DFT results

At the PBE+D3 level, the alpha-PbO2-type GeO₂(100) surface (4.4 Å film) shows a calculated VBM–CBM gap of 2.05 eV. Experimentally, bulk GeO2 (rutile, P42/mnm) has a band gap of 4.6 eV (single crystal, spectroscopic ellipsometry). At the HSE06 hybrid DFT level, the LiAlH₄(110) surface in P4̄3m (14.2 Å film) shows a calculated VBM–CBM gap of 4.64 eV. According to GGA-PBE, N-phase NaNbO₃ has a calculated VBM–CBM gap of 2.72 eV. Experimentally, NaNbO3 (Pbcm) has a band gap of 3.78 eV (295 K, spectroscopic ellipsometry). At the r2SCAN meta-GGA level, the ordered In₀.₅Ga₀.₅Te(112̄0) surface in R3̄m (8.6 Å film) shows a calculated VBM–CBM gap of 0.33 eV. According to RPBE+D3, the (10-10) surface of wurtzite ZnTe in P63mc (3.8 Å film) has a calculated VBM–CBM gap of 2.18 eV. Measurements on ZnTe (P63mc) find a band gap of 2.3 eV (nanostructure, micro-photoluminescence of single nanowires at room temperature). According to GGA-PBEsol, the (001) surface of Ca2CuO3 in Immm (12.0 Å film) has a calculated VBM–CBM gap of 0.00 eV. Experiment gives bulk Ca2CuO3 (Immm) a band gap of 1.7 eV (electron spectroscopy). At the GGA-PBE level, the (11-20) surface of GaAl2Sb3 in P3m1 (6.6 Å film) (remark: doubtful: the gap is so narrow that the bands may be crossed or inverted) shows a calculated VBM–CBM gap of 0.07 eV. At the GGA-PBE level, CsLiH2O2 in Pm shows a calculated VBM–CBM gap of 3.11 eV.